[r2SCAN+rVV10] Hg2Zn2TeSe3 [C2]: volume = 27 Å³/atom
[r²SCAN] LaPrNi8Ru2 [Pmm2]: volume = 15 Å³/atom
[r²SCAN] LiCaPd [P4/nmm]: volume = 21 Å³/atom
[r²SCAN] TlHf2S4 [P2/c]: volume = 26 Å³/atom
[r²SCAN] Ta2Ni4Ir3Al6 [R-3m], no spin: volume = 14 Å³/atom
[r²SCAN] K4SnO [F-43m]: volume = 34 Å³/atom
[r²SCAN] ordered inverse spinel magnesium indate [P4122]: volume = 12 Å³/atom
[r2SCAN+rVV10] K2S [Pnma]: volume = 30 Å³/atom; vs lab value: K2S (Fm-3m): volume = 33.65 Å³/atom (diffraction)